DFT results

Compound & Space group & Case & Method & Remark & Calculated bandgap [eV] & observed \\
\hline
LuSbTe & I4/mmm & - & mBEEF & - & 0.0 & - \\
rubidium vanadium telluride (RbVTe$_3$) & C222$_1$ & - & PBEsol+DMFT & - & 0.0 & - \\
Al$_5$P$_3$BiSb & R3m & +5.4% [1-100]/[0001] shear strain & HISS & doubtful & 0.4 & - \\
AgBiSCl2 & Cmcm & - & r²SCANh & - & 1.9 & - \\
Rb2TlGaSe6 & Cm & - & MS1 & - & 0.0 & - \\
Al3InN4 & P-43m & - & evGW0@r²SCAN & - & 4.3 & - \\
Cu$_2$SiSe$_3$ & Imm2 & P = 1 GPa & HSEsol & doubtful & 0.6 & - \\
beryllium zinc cadmium sulfide (BeZn$_2$CdS$_4$) & P-42m & - & HISS & - & 3.9 & - \\
HfZnCuAl & F-43m & - & r²SCAN+SOC & - & 0.0 & - \\
BaGeF$_6$ (barium hexafluorogermanate) & R-3m & - & DSH & - & 12.4 & - \\
GeSn$_6$C & P3m1 & - & HSE06 & - & 0.0 & - \\
fluorite-type LaH2 & Fm-3m & +3% biaxial strain in the (110) plane, other dimensions held & HISS & - & 0.0 & unstrained LaH2 (Fm-3m): band gap 0 eV (metallic, no gap) \\
InAl$_7$N$_5$AsP$_2$ & Pm & ε_[010] = +2%, uniaxial & sX-LDA & - & 0.2 & - \\
ordered MgTe$_{0.5}$Se$_{0.5}$ & P4/mmm & (3+3) SL & PBEsol & - & 0.8 & - \\
Ag3PS4 & P-43m & +0.5% biaxial strain in the (111) plane & mBJ & - & 1.1 & unstrained Ag3PS4 (Pmn21): band gap 2.43 eV (powder, diffuse reflectance) \\
BaCaIrAgN & Imma & - & HSE06 & - & 0.0 & - \\
La2GeMoO8 & I-4 & - & r²SCAN+D3(BJ) & - & 2.9 & - \\
SbAs$_3$O$_4$F$_4$ & P1 & - & HSE06+D3(BJ) & - & 5.1 & - \\
SnPtS$_2$Se$_2$ & P-3m1 & under biaxial strain of +1% in the (0001) plane & HISS & - & 0.9 & - \\
NaAlPH & P6$_3$mc & P = 10 GPa & r²SCAN0 & - & 3.6 & - \\
AgZnSO4F & C2/c & on the lattice of NaZnSO4F & HSE06 & - & 4.7 & - \\
Ta$_3$B$_2$S & P6$_3$/mmc & - & MS1 & - & 0.0 & - \\
ZnTe (zinc telluride) & - & under biaxial strain of -0.5% in the (001) plane & LDA & - & 1.3 & unstrained ZnTe (zincblende, F-43m): band gap 2.3 eV \\
CoGeSTe & Cm & constrained to the SnGeSTe lattice & BLYP & - & 0.0 & - \\
rubidium potassium niobium oxide (RbKNb$_2$O$_6$) & R3m & - & HSE06 & - & 3.9 & - \\
TiNbRu$_3$Ga intermetallic & Amm2 & +3% uniaxial deformation along [001], cell otherwise fixed & HSE06 & - & 0.0 & - \\
Ba3SrN4Br2 & P1 & on the lattice of Ba3SrN4I2 & LDA & - & 0.0 & - \\
CdZn$_3$Se$_3$Te & P3m1 & ε_[11-20] = -0.75%, uniaxial & B1WC & - & 0.6 & - \\
Sc3InAl2N6 & P-3m1 & - & WC & - & 1.0 & - \\
tin zinc telluride (SnZn$_3$Te$_4$) & P-43m & - & BLYP & - & 0.0 & - \\
NiAu7 & Fm-3m & - & HISS & - & 0.0 & - \\
AuCuAg intermetallic & P3m1 & - & vdW-DF-cx & - & 0.0 & - \\